Simulation summary

Al2SnAs2 (Pnma) by HSE06+D3 => magnetic moment 0.00 μB/atom
CaZnSn (P63mc, No. 186) by r2SCAN => volume 23.6 Å³/atom [lab value: volume = 23.86 Å³/atom (diffraction)]
chalcopyrite ZnGeSb2 (I-42d) by r2SCAN+rVV10 => density 5.65 g/cm³, energy above competing phases 15 meV/atom, cohesive energy 2.86 eV/atom
CaTl5PbH (P4/nmm) by r2SCAN => computed band gap 0.00 eV
K2SbO2(PO4) (Pnma) by HSE06 => computed least direct gap 4.70 eV
Hg5P2Cl4 (I-4, No. 82) by r2SCAN+rVV10 => magnetic moment 0.00 μB/atom
RbSnBr3 (R3c, No. 161) by r2SCAN => electronic permittivity 4.19
ScTaO3F2 (Pba2, No. 32) by PBE0 => formation energy -3.51 eV/atom